Calculated properties

We ran PBEsol on W2TiO6F3 (P3m1) and found that its average volume per atom is 14 Å^3/atom.
We ran r2SCAN on Ni7O8 (Fm-3m) and found that its average volume per atom is 9 Å^3/atom.
When sphene (TiCaSiO5) (C2/c) is calculated with HSE06+D3, the average volume per atom is 11 Å^3/atom. As measured, it has a volume of 11.45 Å³/atom (diffraction).
When Co5TiHf4MgSb5Te (P3m1) is calculated with r2SCAN, the average volume per atom is 20 Å^3/atom.
When ordered CdGe0.75Si0.25As2 (P-4) is calculated with r2SCAN+rVV10, the average volume per atom is 25 Å^3/atom.
When TaHgO3 (P41212) is calculated with PBEsol, the average volume per atom is 15 Å^3/atom.
We ran r2SCAN+rVV10 on Cs2Te2S (Pnma) and found that its average volume per atom is 39 Å^3/atom.
When Tc9Ni (P21/m) is calculated with r2SCAN, the average volume per atom is 14 Å^3/atom.
We ran r2SCAN on Ti3Hf2GeO12 (Pc) and found that its average volume per atom is 10 Å^3/atom.
We ran r2SCAN on BiNdNa3 (P4/nmm) and found that its average volume per atom is 38 Å^3/atom.
We ran r2SCAN+rVV10 on Ga2MgGe2 (P-3m1) and found that its average volume per atom is 20 Å^3/atom.
We ran r2SCAN+U on Mn2Ni3Mg8O13 (P1) and found that its average volume per atom is 10 Å^3/atom.
When HgCu2Rb4O4 (Pmna) is calculated with r2SCAN+U, the average volume per atom is 23 Å^3/atom.
When ReMgC2 (P63/mmc) is calculated with r2SCAN, the average volume per atom is 10 Å^3/atom.
We ran r2SCAN on ordered Sr0.25Ca0.75GaSi (P-6m2) and found that its average volume per atom is 22 Å^3/atom.
When Ti6Ge2N9 (R-3m) is calculated with r2SCAN, the average volume per atom is 10 Å^3/atom.
When PbSb2O6-type CaSb2O6 (P-31m) is calculated with r2SCAN, the average volume per atom is 13 Å^3/atom. When it is measured, the volume is 13.27 Å³/atom (294 K, diffraction).
We ran r2SCAN on Ca2ScTaO6 (P-1) and found that its average volume per atom is 12 Å^3/atom.
We ran r2SCAN on LiPt2Ag2 (P63/mmc) and found that its average volume per atom is 15 Å^3/atom.
We ran r2SCAN on NbNaN2 (R-3m) (ISPIN = 1) and found that its average volume per atom is 12 Å^3/atom.
We ran r2SCAN on Sm2Au9Al3 (C2/c) and found that its average volume per atom is 19 Å^3/atom.
We ran r2SCAN on Al2BeGeAs4 (I-42m) and found that its average volume per atom is 21 Å^3/atom.
We ran r2SCAN on CuAlGe2P4 (I-4) and found that its average volume per atom is 19 Å^3/atom.
We ran PBEsol on Ru6Zr2B (Fm-3m) and found that its average volume per atom is 14 Å^3/atom.
We ran r2SCAN on Cu3O (P42/nnm) and found that its average volume per atom is 12 Å^3/atom.
When spinel Ga2MnO4 is calculated with r2SCAN+U, the average volume per atom is 11 Å^3/atom.
We ran r2SCAN+rVV10 on TiZr2GeO8 (I-4) and found that its average volume per atom is 11 Å^3/atom.
When MgCN2 (I-42d) is calculated with HSE06, the average volume per atom is 8 Å^3/atom.
We ran PBEsol on LaIrB (P21/c) and found that its average volume per atom is 19 Å^3/atom.
When WSi2As2P2 (R3m) is calculated with rev-vdW-DF2, the average volume per atom is 20 Å^3/atom.
We ran r2SCAN on MgCuS2 (R3m) and found that its average volume per atom is 20 Å^3/atom.
We ran r2SCAN+rVV10 on CaPrSiBr (R3m) and found that its average volume per atom is 29 Å^3/atom.